First-principles data

With DFT (PBEsol), we obtain for Ru3Ir in P-3m1 (-1% biaxial strain in the (11-20) plane) a V/N of 13.3 A^3/atom.
With PBE+D3(BJ), we obtain for trigonal InGaP$_{2}$ in P3m1, #156 a V/N of 23.1 A^3/atom.
Calculations on tetragonal Al$_{2}$NiCo in P4/mmm, #123 with EAM (force field) yield a V/N of 13.2 A^3/atom.
Calculations on rhombohedral CuMgPI in R3m, #160 with PBE+D3(BJ) yield a V/N of 22.1 A^3/atom.
With PET-OMat-S (machine-learned potential), we obtain for rhombohedral PbGe$_{2}$Si$_{7}$ in R3m, #160 a V/N of 22.8 A^3/atom.
With DFT (PBEsol), we obtain for tetragonal FeNaKF$_{4}$ in I4mm, #107 (at 9 GPa) a V/N of 12.9 A^3/atom.
Calculations on tetragonal TiZrPbSrO$_{6}$ in P4mm, #99 (-3% uniaxial strain along [001]) with MACE-MPA-0 (machine-learned potential) yield a V/N of 13.7 A^3/atom.
Calculations on hexagonal AgScO$_{3}$ in P6$_{3}$cm, #185 (at 8 GPa) with PET-OMAD-S (machine-learned potential) yield a V/N of 11.6 A^3/atom.
With PBE+D3(BJ), we obtain for orthorhombic AlIn$_{6}$As$_{4}$Sb$_{3}$ in Imm2, #44 (+1% biaxial strain in the (001) plane) a V/N of 30.9 A^3/atom.
Calculations on hexagonal Pb$_{2}$Mo in P6$_{2}$22, #180 with DFT (PBE) yield a V/N of 22.6 A^3/atom.
With MACE-MPA-0 (machine-learned potential), we obtain for tetragonal Hf$_{2}$SrBaO$_{6}$ in P4$_{2}$/mcm, #132 a V/N of 14.5 A^3/atom.
With r2SCAN+D3(BJ), we obtain for monoclinic TaW$_{3}$Se$_{3}$Te$_{5}$ in Pm, #6 a V/N of 24.2 A^3/atom.
With PET-OMat-S (machine-learned potential), we obtain for κ-AlFe$_{3}$C a V/N of 10.4 A^3/atom.
With DFT-LDA, we obtain for rhombohedral Ga$_{4}$InAs$_{5}$ in R3m, #160 a V/N of 23.2 A^3/atom.
Measurements on Si (Fd-3m) find a volume of 20.02 Å³/atom (300 K, diffraction). Calculations on Si with Tersoff (force field) yield a V/N of 20.0 A^3/atom.
Calculations on rhombohedral Sn$_{2}$Zn$_{2}$C$_{3}$ in R3m, #160 with SevenNet-l3i5 (machine-learned potential) yield a V/N of 14.6 A^3/atom.